Calculated properties

[r2SCAN meta-GGA] AgAl2AuS4 (#156), SL with (m, n) = (3, 3) (remark: doubtful): hole mass (harmonic mean over directions) = 1.506 m_e
[MACE-MPA-0+D3(BJ) (machine-learned potential)] fergusonite NbO4Y (#15): volume = 13 Å³ per atom [expt.: volume 12.36 Å³/atom (diffraction)]
[MACE-MPA-0 (machine-learned potential)] Co2GeHfSi (#107), SL with (m, n) = (3, 3): energy of formation = -0.6 eV per atom
[GGA-PBEsol] AuMgPtTa (#99), SL with (m, n) = (3, 3): volume = 16 Å³ per atom
[DFT-LDA] GeNiSi (#129), SL with (m, n) = (1, 1): bulk modulus = 145 GPa
[vdW-DF-cx] InNi4Sb (#216): volume = 14 Å³ per atom
[HSE06 hybrid DFT] FeNiTa3 (#65), SL with (m, n) = (1, 1): net moment = 0.4 μB per atom
[r2SCAN meta-GGA] CaCu2LaSi4 (#38): lattice constant a = 4.016 Å, lattice constant b = 4.212 Å, lattice constant c = 17.18 Å, density = 4.781 g/cm³, mean distance to the nearest neighbour = 2.564 Å, mean distance from Si to its 3 nearest neighbours = 2.398 Å
[optB88-vdW] Co2GaSr (#59): net moment = 0.6 μB per atom
[PET-MAD-S 1.6 (machine-learned potential)] Mo3NbTaTi (#13), SL with (m, n) = (2, 2): volume = 17 Å³ per atom
[r2SCAN meta-GGA] CLu3Pb (#221): lattice constant a = 4.765 Å, density = 11.42 g/cm³, mean distance to the nearest neighbour = 2.580 Å, mean distance from Pb to its 12 nearest neighbours = 3.369 Å
[GGA-PBEsol] V4MoWMnFe (Pmm2), 1 + 1 superlattice: energy of formation = -0.1 eV per atom
[HSE06 hybrid DFT] AgIn2SnSr (#107): energy of formation = -0.4 eV per atom
[GGA-PBEsol] AlGaNi3Ta (#47), SL with (m, n) = (2, 2): density of states within about 0.4 eV of the Fermi level = 0.667 states/eV per atom
[HSE06 hybrid DFT] BaEuZn4Si3Ge (Cm), 2 + 2 superlattice: energy of formation = -0.4 eV per atom
[SevenNet-l3i5 (machine-learned potential)] CeSeBr (P4/nmm): elastic constant C44 = 24.17 GPa, highest zone-centre vibration of the computed cell = 181.6 cm⁻¹, Poisson's ratio (Hill average) = 0.303, longitudinal speed of sound in a polycrystal = 3.753 km/s, transverse speed of sound in a polycrystal = 1.995 km/s, elastic Debye temperature = 221.7 K
[SCAN] orthorhombic PdSi: density of states within about 0.4 eV of the Fermi level = 0.256 states/eV per atom
[OFR2] Au3GaTe4 (#121): calculated band gap = 0.0 eV
[HSE06 hybrid DFT] Ti4IrCu (P4/mmm): density of states within about 0.4 eV of the Fermi level = 0.413 states/eV per atom
[r²SCAN+rVV10] MnO4W (#63) (remark: not the ground state): net moment = 0.8 μB per atom
[PET-OMAD-S (machine-learned potential)] Ba2Ca2SeSTe2 (Pm), 1 + 1 superlattice: elastic Debye temperature = 233.7 K
[GGA-PBEsol] AlCo2GaGe2 (#26), SL with (m, n) = (1, 1): calculated band gap = 0.0 eV
[rVV10+SOC] Pb2PtYb (#123): volume = 25 Å³ per atom
[HISS] AlCu2Sc4Zn (#166): density of states within about 0.4 eV of the Fermi level = 0.476 states/eV per atom
[HSE06 hybrid DFT] Ag2CuMgSc4 (#38), SL with (m, n) = (1, 1) (remark: doubtful: it includes the strain energy of another functional's geometry): energy of formation = -0.2 eV per atom
[PET-OMat-S (machine-learned potential)] PbPt6Sn (#225), SL with (m, n) = (1, 1): energy of formation = -0.2 eV per atom
[GGA-PBEsol] AgBrGa2S3 (#8): energy of formation = -0.6 eV per atom
[r2SCAN meta-GGA] AuCaCoGeSi (#44), SL with (m, n) = (1, 1): calculated band gap = 0.0 eV
[GGA-PBEsol] TiWMoCo (Imm2): volume = 14 Å³ per atom
[PBEsol+DMFT] VSiO2 (R-3m): largest lasting moment of a d shell in the paramagnet = 0.778 μB, largest instantaneous moment of a d shell = 1.880 μB, mass enhancement of the quasiparticles = 1.959
[PET-OMAD-S (machine-learned potential)] AlGaRe2Si2 (#99), SL with (m, n) = (1, 1): elastic Debye temperature = 507.3 K
[r²SCAN+D3(BJ)] GeSSe (#14), SL with (m, n) = (2, 2): volume = 26 Å³ per atom